Simulation summary

When Ba3Ni2O6 (space group I4/mmm) is calculated with PBEsol, the elastic modulus C13 is 67.32 GPa, the elastic modulus C33 is 171.9 GPa, the elastic modulus C44 is 43.76 GPa, the max. atomic spin moment ms is 0.581 μB, the ν (Hill average) is 0.301 and the longitudinal sound velocity vl (polycrystalline) is 5.197 km s⁻¹. We ran PBEsol on MoPt2Ag (space group P4/mmm) and found that its elastic modulus C13 is 170.0 GPa, its elastic modulus C33 is 306.0 GPa, its elastic modulus C44 is 97.82 GPa, its ν (Hill average) is 0.311, its longitudinal sound velocity vl (polycrystalline) is 4.685 km s⁻¹ and its S-wave velocity of the polycrystalline material is 2.453 km s⁻¹. We ran PBEsol on MnC4N6 (space group P42/mnm) (remark: not the ground state) and found that its elastic modulus C13 is 36.82 GPa, its elastic modulus C33 is 156.4 GPa, its elastic modulus C44 is 6.44 GPa, its max. atomic spin moment ms is 4.190 μB and its ν (Hill average) is 0.377. As measured, MnC4N6 (Pnnm) has an ordered moment of 4.61 μB (for Mn, neutron powder diffraction). When Sn3S4Se2 (space group P3m1) is calculated with LDA, the elastic modulus C13 is 18.43 GPa, the elastic modulus C33 is 30.82 GPa, the elastic modulus C44 is 11.31 GPa and the ν (Hill average) is 0.255. When rhombohedral AcTlSe2 (space group R-3m) is calculated with PBEsol, the elastic modulus C13 is 28.17 GPa, the elastic modulus C33 is 48.38 GPa, the elastic modulus C44 is 24.18 GPa, the ν (Hill average) is 0.286, the longitudinal sound velocity vl (polycrystalline) is 2.913 km s⁻¹ and the S-wave velocity of the polycrystalline material is 1.596 km s⁻¹. We ran PBEsol on tetragonal Y2ScZn (space group P4mm) and found that its elastic modulus C13 is 40.32 GPa, its elastic modulus C33 is 74.01 GPa, its elastic modulus C44 is 38.50 GPa, its ν (Hill average) is 0.261, its longitudinal sound velocity vl (polycrystalline) is 4.365 km s⁻¹ and its S-wave velocity of the polycrystalline material is 2.484 km s⁻¹. We ran PBEsol on SrNi2Ge (space group R-3m) and found that its elastic modulus C13 is 25.81 GPa, its elastic modulus C33 is 115.3 GPa, its elastic modulus C44 is 16.08 GPa, its ν (Hill average) is 0.305, its longitudinal sound velocity vl (polycrystalline) is 4.540 km s⁻¹ and its S-wave velocity of the polycrystalline material is 2.404 km s⁻¹. When tetragonal InAl4PSb4 (space group I-4) is calculated with PBEsol, the elastic modulus C13 is 43.07 GPa, the elastic modulus C33 is 84.45 GPa, the elastic modulus C44 is 37.98 GPa, the ν (Hill average) is 0.278, the empirically predicted hardness HV is 4.473 GPa and the longitudinal sound velocity vl (polycrystalline) is 4.679 km s⁻¹. We ran PBEsol on rhombohedral MgCd3STe3 (space group R3m) and found that its elastic modulus C13 is 29.84 GPa, its elastic modulus C33 is 70.63 GPa, its elastic modulus C44 is 11.23 GPa, its ν (Hill average) is 0.356, its longitudinal sound velocity vl (polycrystalline) is 3.445 km s⁻¹ and its S-wave velocity of the polycrystalline material is 1.627 km s⁻¹. We ran PBEsol on tetragonal Cs2SeF4Cl2 (space group I4/m) and found that its elastic modulus C13 is -0.93 GPa, its elastic modulus C33 is 7.99 GPa, its elastic modulus C44 is 2.77 GPa, its ν (Hill average) is 0.048, its longitudinal sound velocity vl (polycrystalline) is 1.595 km s⁻¹ and its S-wave velocity of the polycrystalline material is 1.099 km s⁻¹. We ran PBEsol on tetragonal Na5HCl4 (space group I4/mmm) and found that its elastic modulus C13 is 11.08 GPa, its elastic modulus C33 is 52.21 GPa, its elastic modulus C44 is 12.65 GPa, its ν (Hill average) is 0.244, its longitudinal sound velocity vl (polycrystalline) is 4.716 km s⁻¹ and its S-wave velocity of the polycrystalline material is 2.746 km s⁻¹. We ran PBEsol on tetragonal Co3Pt2Al (space group P4/mmm) and found that its elastic modulus C13 is 193.1 GPa, its elastic modulus C33 is 264.4 GPa, its elastic modulus C44 is 160.6 GPa, its max. atomic spin moment ms is 1.845 μB, its ν (Hill average) is 0.293 and its longitudinal sound velocity vl (polycrystalline) is 5.271 km s⁻¹.